Computed values

DFT-PBEsol run on TiTaNbAl5 (P4/mmm, no. 123) finished: average volume per atom = 16.0 Å³/atom
DFT-r2SCAN run on Cu2RhPt (I4/mmm, no. 139) finished: average volume per atom = 13.1 Å³/atom
DFT-PBEsol run on B2NAs (P-4m2, no. 115) finished: average volume per atom = 9.5 Å³/atom
LAK run on cubic cadmium telluride, P = 3 GPa finished: average volume per atom = 35.0 Å³/atom; vs lab value: CdTe (F-43m) at ambient pressure: volume = 34.01 Å³/atom (diffraction)